Calculated properties

1. Be3Zn2SeTe4 [R3m], uniaxial [11-20] strain of -0.75%: PET-MAD-S 1.6 (machine-learned potential) volume 23.7 Å³/atom
2. KLiSe [P-6m2]: r2SCAN meta-GGA volume 25.9 Å³/atom; vs expt.: KLiSe (P4/nmm): volume 24.62 Å³/atom (diffraction)